According to r²SCAN, triclinic AuO6Tb3 (P-1, No. 2) has a V/N of 13.7 Å^3/atom. At the r²SCAN level, the (0 0 1) face of perovskite LaLuO3 shows a surface formation energy of 1.23 J/m^2. At the RPBE level, the (0 1 0) face of orthorhombic In5P3Te3 (Pmm2, No. 25) (remark: relaxed again to a volume 9% larger than its try's) shows a RPBE-calculated hydrogen adsorption energy ΔE_H* of 0.30 eV. At the r²SCAN level, K2NiF4-type Ca2SiO4 (I4/mmm) shows a calculated band gap of 4.92 eV. According to r²SCAN, a native O interstitial in o-HfO2 (Pca21, No. 29) has an Eb of one added O atom of -1.57 eV, an effective volume of one added oxygen atom of 6.3 Å³ and a ΔM_tot of the cell on adding one O atom of 0.00 μB. At the derived from r2SCAN, and from the RPA on the lowest face (on RPBE's orbitals, with r2SCAN's relaxation) level, half-Heusler IrSbZr shows a Gb/γs with b the interatomic spacing and γs from the RPA of 10.7. At the HSE level, monoclinic O24Ti7Zr5 (Pc, No. 7) shows a V/N of 10.7 Å^3/atom. According to GW (G₀W₀@HSE06), trigonal Se2Zr (P-3m1, No. 164) (start: HSE06) has a calculated band gap of 0.94 eV. Measurements on it find a band gap of 1.2 eV (1T). At the r²SCAN level, the (321) surface of Ti4TaAl3 (I4/mcm) shows a work function Φ of 4.12 eV. At the r²SCAN level, the (1 1 0) face of orthorhombic CuK2P (Cmcm, No. 63) shows a surface formation energy of 0.41 J/m^2. At the r²SCAN level, tetragonal BaPd2Sb2 (P4/nmm, No. 129) shows a formation energy of -0.87 eV/atom. At the r²SCAN level, orthorhombic Ge3Rh2Sm3 (Cmcm, No. 63) shows a formation energy of -0.99 eV/atom. According to r²SCAN, tetragonal InMnPt5 (P4/mmm, No. 123) has a bulk modulus B of 178 GPa. At the r2SCAN+rVV10 level, monoclinic HfO3Tl2 (P21/m, No. 11) shows a formation energy of -2.21 eV/atom. At the r2SCAN+rVV10 level, cubic NiSnTh (F-43m, No. 216) shows a magnetic moment per atom of 0.00 Bohr magnetons per atom. At the r2SCAN+rVV10 level, Sr6Sb3O2 (I4/mmm) shows a shear modulus μ of 21 GPa and a Young modulus of 54 GPa.